First-principles data

Calculations on SbNbF8 (space group C2/m) with PBE+D3(BJ) (remark: doubtful) yield a lattice constant c of 8.996 angstrom.

Calculations on alpha-MoB (-1.2% biaxial strain in the (110) plane) with PET-OMAD-S (machine-learned potential) yield an average volume per atom of 10 Å³ per atom. Measurements on unstrained MoB (I41/amd) find a volume of 10.23 Å³/atom (diffraction).

With DFT (PBEsol), we obtain for ZrTi2PdSi4 (space group Pm) (+1.5% biaxial strain in the (010) plane) a calculated VBM–CBM gap of 0.0 eV.

With AM05, we obtain for Zn5S3SeTe (space group Imm2) (remark: doubtful: it includes the strain energy of another functional's geometry) a formation enthalpy of -0.6 eV/atom.

With vdW-DF, we obtain for CoRu (space group Pm-3m) (remark: doubtful: it includes the strain energy of another functional's geometry) a relative energy E_rel (reference: Pm structure) of 152.8 meV/atom.

Calculations on RuFe (space group Pm-3m) (+1% biaxial strain in the (001) plane) with DFT (PBEsol) yield a magnetic moment of 0.0 Bohr magnetons per atom.

With PET-MAD-S 1.6 (machine-learned potential), we obtain for a sheet of ZnHgBr4 (+2.4% biaxial strain in its plane) (remark: without LO-TO splitting) a highest-frequency Γ mode without LO–TO splitting of 171 1/cm.

Calculations on TiSiC2 (space group Pm) with DFT (PBE) yield a lattice parameter a of 5.678 angstrom, a b lattice parameter of 3.212 angstrom, a lattice constant c of 12.97 angstrom, a calculated density of 3.510 g/cm^3, a mean nearest-neighbor separation of 1.935 angstrom and a ∠(a, c) of the conventional cell of 90.41 degrees.

With DFT (PBE), we obtain for SiTa (space group I-4m2) an electronic DOS in a window of about ±0.2 eV centered on the Fermi energy of 0.540 states/eV per atom.

With PET-MAD-S 1.6 (machine-learned potential), we obtain for VGeSi (space group I4mm) a K0 of 156 GPa.

Calculations on AlMg (space group R-3m) (-2% uniaxial strain along [1-100]) with DFT (PBEsol) (remark: without LO-TO splitting) yield a highest-frequency Γ mode without LO–TO splitting of 306 1/cm.

With GLLB-SC, we obtain for Ge3Si3N8 (space group C2) (+1% uniaxial strain along [100], other dimensions held) (remark: doubtful) an orientationally averaged effective hole mass (harmonic average) of 1.723 m_e.